Simulation summary

With HSE06+D3, we obtain for Al1 Au1 Te2 in I-42d, #122 a net spin moment of 0.0 μ_B/atom.
Calculations on O12 Si5 Ti1 in C2, #5 with r2SCAN meta-GGA yield a static dielectric constant ε0 of 5.
With r2SCAN meta-GGA, we obtain for MgCo2Ti9I6 in Pmm2 (wavelength: 555, thickness: 200) a b* component in CIE L*a*b* color space of 2, a C* of 5, a solar absorptance of a flat surface of 63 %, a light transmittance τv of a layer of thickness 200 nm under daylight illumination of 0.00 %, a hyperbolic bandwidth of 0.00 eV and a polarised reflectance contrast ΔR at 555 nm of 4 points.
With r2SCAN meta-GGA, we obtain for As3 Li5 Mg1 Zn1 in Cm, #8 a formation enthalpy of -0.8 eV/atom.
With r2SCAN meta-GGA, we obtain for Ag1 Au2 Li3 Te3 in C2/m, #12 a crystallographic density Dx of 6.42 g/cm³, an energy relative to competing phases of 85 meV/atom and an E_coh of 2.92 eV/atom.
With r2SCAN meta-GGA, we obtain for Hf7 Ni3 in P6_3mc, #186 a modulus of rigidity of 41 GPa and an E of 110 GPa.
Calculations on Al1 O4 W1 in C2/m, #12 with r2SCAN meta-GGA yield a bulk modulus K of 266 GPa.
With r2SCAN meta-GGA, we obtain for Br1 Ca1 Cs1 I3 Na1 in Pmc2_1, #26 a clamped-ion permittivity ε∞ computed with the r2SCAN functional of 3.13.
Calculations on Bi8 Cu1 Rh9 Sn2 Zr10 in P-4, #81 (temperature: 900, bands: hse06, carriers: electrons, doping: 19) with phonons at Γ and the response to a field (r2SCAN) yield a zero-frequency dielectric constant ε(0) given to AMSET of 24.8 and an effective polar phonon energy of 27 meV.
With HSE06 hybrid DFT, we obtain for ordered TlAs0.5P0.5 in I-42d, #122 a net spin moment of 0.0 μ_B/atom.
Calculations on S3 Sb2 in R-3m, #166 with r2SCAN+rVV10 yield a formation enthalpy of -0.2 eV/atom. In experiments on S3 Sb2 (Pnma), the formation enthalpy is -129.7 kJ/mol (powder, 298 K, direct synthesis calorimetry).
With r2SCAN's bands fitted to HSE06's (with spin-orbit coupling), we obtain for Ag1 In1 Te2 in Pna2_1, #33 (temperature: 900, bands: hse06, carriers: holes, doping: 19) a HSE06+SOC band gap of the bands used of 0.85 eV.
With r2SCAN meta-GGA, we obtain for CaSO4 in I41/amd a V/N of 12 Å3/atom. Experiment gives CaSO4 (Cmcm) a volume of 12.76 Å³/atom (diffraction).
Calculations on pyrochlore Y2Ge2O7 in Fd-3m, #227 with HSE06 hybrid DFT yield a V/N of 11 Å3/atom. Experiment gives Y2Ge2O7 (P43212) a volume of 13.01 Å³/atom (295 K, diffraction).
Calculations on In2 N3 Y1 in Cmc2_1, #36 with r2SCAN meta-GGA yield a crystallographic density Dx of 6.10 g/cm³, an energy relative to competing phases of 84 meV/atom and an E_coh of 4.51 eV/atom.
Calculations on Rh3 Ti2 Zr3 in P6_3/mcm, #193 with r2SCAN meta-GGA yield a V/N of 18 Å3/atom.
With r2SCAN meta-GGA, we obtain for Ac2 O7 Pt2 in Fd-3m, #227 a formation enthalpy of -2.0 eV/atom.
With r2SCAN meta-GGA, we obtain for C6 Cs2 K4 Pd3 in C222_1, #20 a bulk modulus K of 36 GPa.
With r2SCAN meta-GGA, we obtain for the (110) surface of LiNbIr6 in Fm-3m a surface energy of 2.6 J m-2.
With r2SCAN+U, we obtain for Cu2 Nb1 O11 Ta3 in Cc, #9 a formation enthalpy of -2.7 eV/atom.
Calculations on O3 W1 in Cc, #9 with r2SCAN+U yield a crystallographic density Dx of 5.70 g/cm³ and an energy relative to competing phases of 25 meV/atom. Experiment gives O3 W1 (P21/c) a density of 7.3 g/cm³.
With r2SCAN meta-GGA, we obtain for MgBeO2 in I-42d (temperature: 300) a lattice thermal conductivity κL in the c direction at room temperature from the phonon BTE with the r2SCAN functional of 30.05 W/m·K.
With DFT (PBEsol), we obtain for Ti2CuAl5 in Pmmm a net spin moment of 0.0 μ_B/atom.
With r2SCAN meta-GGA, we obtain for Ge1 Ni1 Ta1 in Pnma, #62 a crystallographic density Dx of 12.37 g/cm³, an energy relative to competing phases of -77 meV/atom, an E_coh of 5.95 eV/atom and an electronic DOS g(EF) of 0.45 per eV per atom.